Calculated properties

According to DFT-LDA, Mg3CdF8 (Cmmm) (+3% biaxial strain in the (100) plane) (remark: doubtful) has a hole conductivity effective mass (directional harmonic mean) of 1.586 m_e.
At the HSE06 hybrid DFT level, Ga₃Al₄As₆Sb (No. 44) shows a computed E_g (direct) of 1.560 eV.
According to r2SCAN meta-GGA, Ca₃Al₂In₄ (No. 12) has a θ_D from elastic constants of 269.9 K.
At the r2SCAN meta-GGA level, BaNbS₃ (No. 221) (under biaxial strain of +0.5% in the (001) plane) shows a calculated density of 4.644 g cm⁻³, an average nearest-neighbour interatomic distance of 2.642 Å, a minimum distance from S to its nearest neighbors of 2.429 Å, a first-shell S bond distance (max.) of 2.451 Å and a lattice strain perpendicular to the (001) planes of -0.389 %.
According to GGA-PBEsol, Cu2ZnSiS4 (Pmn21) (+1.5% uniaxial strain along [001], other dimensions held) has a computed E_g (direct) of 1.304 eV. In experiments on unstrained Cu2ZnSiS4 (wurtz-stannite, Pmn21), the smallest direct gap is 3.32 eV (300 K).
According to HSE06 hybrid DFT, BaSrInSbO₆ (No. 216) has a computed E_g of 2.82 eV.
At the rev-vdW-DF2 level, BiSeCl (P21/m) shows a volume of 29.9 Å^3/atom.
At the DFT-LDA level, MgCu₂O₃ (No. 59) ([100]–[001] shear strain: +4.5%) shows a density of electronic states g(E) within roughly 0.4 eV on either side of the Fermi level of 0.360 states/eV per atom.
At the PBE0-1/3 level, stannite-type Cu₂ZnGeSe₄ (under biaxial strain of +1.5% in the (110) plane) shows a volume of 22.4 Å^3/atom. Experimentally, unstrained Cu2ZnGeSe4 (I-42m) has a volume of 21.73 Å³/atom (diffraction).
According to r2SCAN meta-GGA, V₂Mn₃Au (No. 194) (cell parameters taken from Nb₂Mn₃Au) has a C33 of 230.2 GPa, a C44 of 56.89 GPa, a Poisson's ratio (Hill) of 0.319, a polycrystalline longitudinal sound velocity of 5.046 km s⁻¹, a transverse elastic wave velocity in the polycrystal of 2.604 km s⁻¹ and a θ_D from elastic constants of 360.0 K.
At the PET-OMAD-S (machine-learned potential) level, Hf2Ti7C6 (P1) shows a ΔH_f of -0.80 eV atom⁻¹.
According to PET-MAD-S 1.6 (machine-learned potential), Y2ZnIn (P4/mmm) has a C44 of 41.05 GPa, a Poisson's ratio (Hill) of 0.288, a polycrystalline longitudinal sound velocity of 3.977 km s⁻¹, a transverse elastic wave velocity in the polycrystal of 2.171 km s⁻¹ and a θ_D from elastic constants of 247.9 K.
At the HSE06 hybrid DFT level, Hf₄TaSe₅Te₅ (No. 156) shows a computed E_g of 0.00 eV.
According to GGA-PBEsol, MnFe₃Pd₃Ni (No. 25) (under biaxial strain of +2.4% in the (001) plane, other dimensions fixed) has a spin polarization near E_F of -56.46 %, a maximum local spin moment of 3.513 Bohr magnetons, a total energy per atom referenced to zero strain of 19.43 meV/atom and a direction-averaged in-plane stress σ_ip (positive for tension) of 9.485 GPa.
According to HSE06 hybrid DFT, Ta₃Cr₂ (No. 139) has a computed E_g of 0.00 eV.
According to GFN1-xTB (tight binding), Pd₈Cd (No. 139) has a min. optical phonon freq. at Γ (imag. as negative) of 68.22 1/cm.